Q: What does PET-OMat-S (machine-learned potential) give for Hf2CSi (Pmn2_1)?
A: The formation energy is -0.5 eV per atom.

Task: estimate the DFT-PBE result for Mg8CaSr3 (P3m1).
Answer: formation energy -0.1 eV per atom

Task: estimate the DFT-PBE result for Al3BNP3 (Amm2) (remark: doubtful: it includes the strain energy of another functional's geometry).
Answer: formation energy -0.6 eV per atom

Q: What does SCAN give for Hg2SeTe (P3m1) (remark: doubtful: it includes the strain energy of another functional's geometry)?
A: The formation energy is -0.2 eV per atom.

Task: estimate the DFT-PBE result for MoB2 (P63/mmc) (remark: doubtful: it includes the strain energy of another functional's geometry).
Answer: formation energy -0.3 eV per atom
In the lab, MoB2 (phase not stated) shows a formation enthalpy of -23 kcal/mol (298 K).

Task: estimate the MS2 result for MgGeO3 (magnesium metagermanate) (R32) (remark: doubtful: it includes the strain energy of another functional's geometry).
Answer: formation energy -2.2 eV per atom
Measurements on MgGeO3 (phase not stated) find a formation enthalpy of -1208.3 kJ/mol (298 K).

Q: What does DFT (LDA) give for Al4BSb3As2 (Cm) (remark: doubtful: it includes the strain energy of another functional's geometry)?
A: The formation energy is -0.1 eV per atom.

Q: What does DFT (r2SCAN) give for orthorhombic tridymite (SiO2) (C2221) (remark: doubtful: it includes the strain energy of another functional's geometry)?
A: The formation energy is -3.0 eV per atom.
In the lab, SiO2 (P3121) shows a formation enthalpy of -910.9 kJ/mol (298 K, Kubaschewski thermochemical tables).

Q: What does DFT (LDA) give for ZrN (zirconium nitride) (P6_3/mmc)?
A: The formation energy is -2.1 eV per atom.
When ZrN (cubic, Fm-3m) is measured, the formation enthalpy is -366 kJ/mol, or -1.9 eV/atom.

Q: What does DFT-PBEsol give for Zn2MgCd3O6 (P31m)?
A: The formation energy is -1.4 eV per atom.

Q: What does RPBE give for SnTi2SiO8 (I-4m2) (remark: doubtful: it includes the strain energy of another functional's geometry)?
A: The formation energy is -2.1 eV per atom.

Q: What does WC give for TiZrHfPb3O9 (Cm) (remark: doubtful: it includes the strain energy of another functional's geometry)?
A: The formation energy is -2.5 eV per atom.

Task: estimate the MACE-MPA-0+D3(BJ) (machine-learned potential) result for a two-dimensional crystal of Sb4Se3Te3 (Pm) (1L).
Answer: formation energy -0.1 eV per atom

Task: estimate the MACE-MPA-0+D3(BJ) (machine-learned potential) result for CdCl2 (R-3m).
Answer: formation energy -1.3 eV per atom
In the lab, CdCl2 (R-3m) shows a formation enthalpy of -389 kJ/mol (298 K).

Q: What does DFT (r2SCAN) give for a two-dimensional crystal of W2NbS6 (Cm) (1L) (remark: doubtful: it includes the strain energy of another functional's geometry)?
A: The formation energy is -1.0 eV per atom.

Task: estimate the PET-MAD-S 1.6 (machine-learned potential) result for AuPt3 (Pm-3m).
Answer: formation energy 0.1 eV per atom

Task: estimate the PET-OMat-S (machine-learned potential) result for CoOsSb4 (P2/m).
Answer: formation energy -0.1 eV per atom

Task: estimate the vdW-DF-C09 result for ReMnS4 (P-1) (remark: doubtful: it includes the strain energy of another functional's geometry).
Answer: formation energy -0.8 eV per atom

Q: What does MACE-MPA-0 (machine-learned potential) give for SnTaBa2O6 (Fm-3m)?
A: The formation energy is -2.7 eV per atom.

Task: estimate the DFT (r2SCAN) result for GaIn2AlAs2P2 (Cmm2).
Answer: formation energy -0.5 eV per atom

Task: estimate the MACE-MPA-0 (machine-learned potential) result for indite (iron indium sulfide).
Answer: formation energy -0.5 eV per atom

Q: What does PET-MAD-S 1.6 (machine-learned potential) give for ScInN2 (C2/m)?
A: The formation energy is -1.1 eV per atom.

Task: estimate the DFT-PBE result for Ga8PAs7 (Cm).
Answer: formation energy -0.4 eV per atom

Q: What does SevenNet-l3i5 (machine-learned potential) give for Nb4LiNa3O12 (R3)?
A: The formation energy is -2.4 eV per atom.